DFT results

DFT-PBE gives Li$_2$PbTa$_2$O$_7$ in I4/mmm a ρ$_{calc}$ of 7.837 g/cc, a ⟨d$_{NN}$⟩ of 2.055 Å, a lattice constant a of 3.986 Å, a lattice constant c of 18.53 Å and an average of the 6 shortest interatomic distances from the Ta site of 2.005 Å.

PBE+U predicts that SrFeNiO$_4$ in Cm has a largest single-site spin moment (m$_{max}$) of 4.140 Bohr magnetons.

SevenNet-l3i5 (machine-learned potential) gives ScGeSe$_2$I in I$\bar{4}$m2 an atomic volume of 31 Å3/atom.

DFT-r2SCAN gives Pb$_2$BiTaO$_6$ in Fm$\bar{3}$m an atomic volume of 15 Å3/atom.

DFT-PBEsol predicts that CdZnTe2 in P-4m2 (-2.4% biaxial strain in the (110) plane) has a hole eff. mass (directional harmonic avg.) of 0.156 m_e, an E$_{strained}$ − E$_{unstrained}$ of 6.082 meV atom⁻¹ and a ⟨σ$_∥$⟩ (tension positive) of -1.343 GPa.

DFT-PBE predicts that MgO in P63mc has an average electron effective mass of 0.34 m_e.

PET-OMat-S (machine-learned potential) gives CuRuSeTe in R3m a formation enthalpy of 0.1 eV per atom.

WC gives FeSb (iron monoantimonide) in P6$_3$/mmc (spin-restricted) a density of states N(E) averaged over approximately E$_F$ ± 0.4 eV of 1.282 states/eV per atom.

DFT-PBE predicts that Pb$_2$HfSnO$_6$ in P4/mmm (at a pressure of 2.5 GPa) (remark: doubtful) has a hole eff. mass (directional harmonic avg.) of 1.671 m_e.

DFT-PBEsol gives YIn$_2$GaO$_6$ in R3 (in the ScIn$_2$GaO$_6$ lattice) an average electron effective mass of 0.27 m_e.

DFT-r2SCAN gives Cs$_2$AgAuI$_3$Cl$_3$ in Amm2 (Amm2 site ordering, fraction of unlike pairs = 33%) (remark: doubtful: it includes the strain energy of another functional's geometry) an energy relative to the Fmm2 ordering of -5.171 meV atom⁻¹.

PBE0@PBE predicts that Cs$_2$TeI$_6$ (cesium tellurium iodide) in Fm$\bar{3}$m (uniaxially strained by +2% along [111]) has a theoretical energy band gap of 2.5 eV. Experimentally, unstrained Cs2TeI6 (Fm-3m) has an optical gap of 1.59 eV (approximate, UV-visible diffuse reflectance).

PET-OMat-S (machine-learned potential) predicts that BaLi2Se2 in I4/mmm has an elastic stiffness c44 of 16.25 GPa, a Poisson's ratio from the Hill-averaged bulk and shear moduli of 0.264, a longitudinal wave speed c$_L$ in a polycrystal of 3.855 km s⁻¹, a transverse wave speed c$_T$ in a polycrystalline solid of 2.183 km s⁻¹ and a θ$_D$ from elastic constants of 252.5 K.

DFT-PBE gives YPd2B2C in I4/mmm a ρ$_{calc}$ of 7.247 g/cc, a ⟨d$_{NN}$⟩ of 1.932 Å, a lattice constant a of 3.774 Å, a lattice constant c of 10.79 Å and an average of the 4 shortest interatomic distances from the Pd site of 2.248 Å. In experiments on YPd2B2C (I4/mmm), a = 3.71 Å.

MS2 gives HgCoOSe in P3m1 (remark: not the ground state) a theoretical energy band gap of 0.0 eV.

DFT-PBE predicts that PrMnB$_3$C in Pbam has a lattice constant a of 5.886 Å, a lattice parameter b of 11.31 Å and a lattice constant c of 3.628 Å.